DFT-PBE gives NiAg (P-6m2) a volume of 14.4 Å³ per atom.
PW91 predicts that elemental ruthenium (No. 225) has a volume of 13.8 Å³ per atom. In the lab, Ru (P63/mmc) shows a volume of 13.57 Å³/atom (diffraction).
DFT-PBEsol predicts that IrV3O8 (C2/m) has a volume of 9.8 Å³ per atom.
GFN1-xTB (tight binding) gives NbW3Se8 (Pmm2) (-2% uniaxial strain along [100]) a volume of 18.2 Å³ per atom.
r2SCAN+D3(BJ) predicts that Hg2Zn5S6Te (R3m) (-2% biaxial strain in the (0001) plane) has a volume of 21.6 Å³ per atom.
DFT-PBE predicts that In7N2P3As2 (No. 44) has a volume of 24.1 Å³ per atom.
DFT-PBE gives the Co-Cu-Al compound CoCuAl2 (No. 67) ((001) in-plane biaxial strain of -1.5%) a volume of 12.2 Å³ per atom.
DFT-PBE gives ordered Sn0.5Ge0.25Si0.25 (No. 115) (uniaxial strain ∥ [110]: +1%) a volume of 29.0 Å³ per atom.
DFT-PBE gives double perovskite strontium magnesium tungstate (No. 87) a volume of 12.8 Å³ per atom.
PBEsol+U gives SrTiO3 (R3m) (remark: doubtful) a volume of 12.0 Å³ per atom. In experiments on SrTiO3 (Pm-3m), the volume is 11.91 Å³/atom (diffraction).
DFT (r2SCAN) gives Ge5Si2C3 (No. 8) (at a pressure of 4 GPa) a volume of 13.6 Å³ per atom.
PET-OMAD-S (machine-learned potential) gives Cs2CuAlCl6 (P4/mmm) a volume of 25.0 Å³ per atom.
Stillinger-Weber (force field) gives Cd4ZnSe5 (I-4m2) a volume of 26.6 Å³ per atom.
PET-MAD-S 1.6 (machine-learned potential) gives Ti8CN3 (No. 10) a volume of 12.5 Å³ per atom.
DFT-PBEsol gives TiNbSi4 (F222) (-1.6% uniaxial strain along [100]) a volume of 13.9 Å³ per atom.
rigid-ion Morse (force field) predicts that ordered Sn0.25Si0.75O2 (No. 160) (at a pressure of 2.5 GPa) has a volume of 19.2 Å³ per atom.